First-principles data

Formula & Space group & Case & Functional & Remark & Result & expt. \\
\hline
In$_4$GaP$_2$As$_3$ & R3m, #160 & - & PET-OMat-S (machine-learned potential) & - & bulk modulus 52 GPa & - \\
β-PbO & Pbcm & - & r²SCAN+rVV10 & - & calculated band gap 2.4 eV & band gap = 2.7 eV (orthorhombic, indirect) \\
Ni2In-type CaF$_2$ & - & - & AM05 & doubtful: it includes the strain energy of another functional's geometry & energy relative to the fluorite structure 206.2 meV/atom & - \\
La3LuCo4Si4 & I4mm & - & PET-OMat-S (machine-learned potential) & - & energy of formation -0.7 eV per atom & - \\
Ir$_2$Au & I4/mmm, #139 & - & PBEsol & - & elastic Debye temperature 300.5 K & - \\
MgCd$_2$BeSe$_4$ & Pm, #6 & at the lattice parameters of MgCd$_2$BeS$_4$ & r2SCAN & - & lowest optical phonon at the zone centre (negative if imaginary) -25.63 cm⁻¹; mean electronic relative permittivity 5.703; long-wavelength refractive index (mean over directions) 2.388 & - \\
CO$_2$ & C2, #5 & -1% equibiaxial strain in (001) & HSE06 & - & calculated smallest direct gap 10.12 eV & - \\
SnZrCl$_6$ & R$\bar{3}$, #148 & +1.6% strain along [0001], no Poisson relaxation & PBEsol & without LO-TO splitting & top optical phonon 320 cm⁻¹ & - \\
Tl2SrPb2Se4 & C2/m & - & SevenNet-l3i5 (machine-learned potential) & doubtful: it relaxed to a cell whose proportions differ from the given one's by over 8% & bulk modulus 19 GPa & - \\
MgZnIn & F-43m & - & PET-OMat-S (machine-learned potential) & - & energy of formation -0.1 eV per atom & - \\
Li3AgCl4 & R3m & -1% biaxial strain in the (0001) plane & r2SCAN & - & lowest optical phonon at the zone centre (negative if imaginary) 20.49 cm⁻¹; mean electronic relative permittivity 2.685; long-wavelength refractive index (mean over directions) 1.639; birefringence (extraordinary less ordinary index) 0.005 & - \\
In$_2$Ga$_3$P$_3$O$_3$ & Pmm2, #25 & - & PBEsol & - & hole mass (harmonic mean over directions) 0.232 m_e & - \\
GaVO$_4$ & Cmcm, #63 & - & PET-OMAD-S (machine-learned potential) & - & elastic Debye temperature 527.6 K & - \\
As$_4$O$_7$ & P$\bar{1}$, #2 & - & PBEsol & - & bulk modulus 36 GPa & - \\
Y2LuAlO6 & R-3 & - & PET-OMat-S (machine-learned potential) & - & bulk modulus 135 GPa & - \\
monoclinic Ga$_2$Se$_3$ & - & (001) in-plane biaxial strain of +1.6%, no out-of-plane cell relaxation & HSE06 & - & calculated smallest direct gap 2.052 eV; energy relative to the unstrained cell 2.910 meV/atom; mean in-plane stress, positive in tension 1.093 GPa & unstrained Ga2Se3 (β, Cc): band gap = 1.98 eV (300 K, electrical) \\
SnI$_2$ & R$\bar{3}$m, #166 & - & HSE06 & doubtful: it includes the strain energy of another functional's geometry & energy of formation -0.6 eV per atom & SnI2 (C2/m): formation enthalpy = -143.9 kJ/mol (298 K) \\
Pt3MoSe2Te6 & P3m1 & - & rVV10 & - & density of states within about 0.4 eV of the Fermi level 0.545 states/eV per atom & - \\
Sr$_2$ZnPAs & P2$_1$/m, #11 & - & M05 & - & calculated band gap 2.1 eV & - \\
LaYSbTe & R3m, #160 & - & MACE-MPA-0 (machine-learned potential) & - & energy of formation -1.4 eV per atom & - \\
In$_2$AsAlSb$_4$ & Pm, #6 & - & PBEsol & without LO-TO splitting & top optical phonon 313 cm⁻¹ & - \\
HfPtCu$_2$ & P4/mmm, #123 & - & PBEsol & - & energy of formation -0.3 eV per atom & - \\
Zr$_4$HfRu & P4/mmm, #123 & - & PBEsol & - & lowest optical phonon at the zone centre (negative if imaginary) 67.80 cm⁻¹; resistivity from phonons at 300 K (in the basal plane) 28.87 μΩ cm; resistivity from phonons at 300 K (along c) 103.1 μΩ cm; electron-phonon coupling constant λ 0.680; electrons' mean free path at 300 K 2.943 nm & - \\
pyrite-type IrO$_2$ & - & - & PET-MAD-S 1.6 (machine-learned potential) & - & volume 10 Å³ per atom & IrO2 (P42/mnm): volume = 10.68 Å³/atom (diffraction) \\
Nb$_3$W$_2$ & Fmmm, #69 & - & SG4 & - & volume 17 Å³ per atom & - \\
GaAl$_6$BN$_8$ & P$\bar{4}$m2, #115 & - & PET-OMat-S (machine-learned potential) & - & lowest optical phonon at the zone centre (negative if imaginary) 196.7 cm⁻¹; mean lattice thermal conductivity at 300 K 52.94 W/(m K); lattice thermal conductivity across the c axis at 300 K 52.66 W/(m K); lattice thermal conductivity along the c axis at 300 K 53.51 W/(m K); mean lattice thermal conductivity at 300 K with a single isotope of each element 54.29 W/(m K) & - \\
SrLuAuS$_3$ & Cmcm, #63 & - & MS0 & - & energy of formation -1.6 eV per atom & - \\
InGaAlSb$_3$ & Cmc2$_1$, #36 & - & PBEsol & without LO-TO splitting & top optical phonon 309 cm⁻¹ & - \\
cristobalite-type GeO$_2$ & P4$_1$2$_1$2, #92 & +1% equibiaxial strain in (110) & PBEsol & - & calculated smallest direct gap 3.378 eV & unstrained GeO2 (rutile, P42/mnm): optical gap = 5.35 eV (direct-allowed transition) \\
Sr$_2$SiO$_4$ & Fddd, #70 & - & HSE06 & doubtful & hole mass (harmonic mean over directions) 2.137 m_e & - \\
SrAuZn2Ga & Imm2 & - & LDA & - & density of states within about 0.2 eV of the Fermi level 0.465 states/eV per atom & - \\
Hf$_3$Mo$_2$Pd & P4/mmm, #123 & - & PBEsol+DMFT & - & largest lasting moment of a d shell in the paramagnet 0.198 μB; largest instantaneous moment of a d shell 1.758 μB; mass enhancement of the quasiparticles 1.109 & - \\